According to LDA, TaMoS2Se2 [P-6m2, No. 187] has a volume of 19 Å³ per atom.

At the LDA level, ordered GaP0.75As0.25 [P-4m2, No. 115] (-0.8% biaxial strain parallel to (001)) shows a volume of 20 Å³ per atom.

According to optB88-vdW, fcc platinum has a volume of 16 Å³ per atom. Measurements on Pt (Fm-3m) find a volume of 15.09 Å³/atom (diffraction).

At the PBE level, CaPbTi2O6 [P4/mmm, No. 123] (8 GPa) shows a volume of 12 Å³ per atom.

According to LDA, YSc2InN4 [I-4m2] (+2% biaxial strain in the (001) plane) has a volume of 12 Å³ per atom.

At the PET-MAD-S 1.6 (machine-learned potential) level, ordered Hg0.25Cd0.75S [Pm, No. 6] (4.5 GPa) shows a volume of 24 Å³ per atom.

At the PBEsol level, RuCu [P-6m2, No. 187] shows a volume of 13 Å³ per atom.

According to r2SCAN, tetragonal palladous oxide [P4_2/mmc, No. 131] has a volume of 13 Å³ per atom. Measurements on it find a volume of 12.23 Å³/atom (diffraction).

According to r2SCAN, ordered Al0.5Ga0.5P [P4/mmm, No. 123] has a volume of 16 Å³ per atom.

At the r2SCAN level, LiCoF4 [P2_1/c, No. 14] (uniaxial strain ε = -1% along [100]) (remark: not the ground state) shows a volume of 11 Å³ per atom. Experimentally, unstrained LiCoF4 (P21/c) has a volume of 10.61 Å³/atom (diffraction).

At the PET-OMat-S (machine-learned potential) level, TaMo2N3 [P-3m1, No. 164] (-1.5% biaxial strain parallel to (10-10)) shows a volume of 10 Å³ per atom.

According to PBE+U, Na3Li3MnO4 [P6_3mc, No. 186] has a volume of 12 Å³ per atom.

At the PET-OMAD-S (machine-learned potential) level, Nb2CN [P3m1, No. 156] (remark: doubtful: it relaxed to a cell whose proportions differ from the given one's by over 8%) shows a volume of 13 Å³ per atom.

At the LDA level, Na2CdSnSe4 [C2/m, No. 12] (-0.75% biaxial strain parallel to (010)) shows a volume of 23 Å³ per atom.

At the r2SCAN+rVV10 level, Zr3Ge3N8 [R3, No. 146] shows a volume of 13 Å³ per atom.

According to rSCAN, GaAlNBi [Pmm2, No. 25] has a volume of 19 Å³ per atom.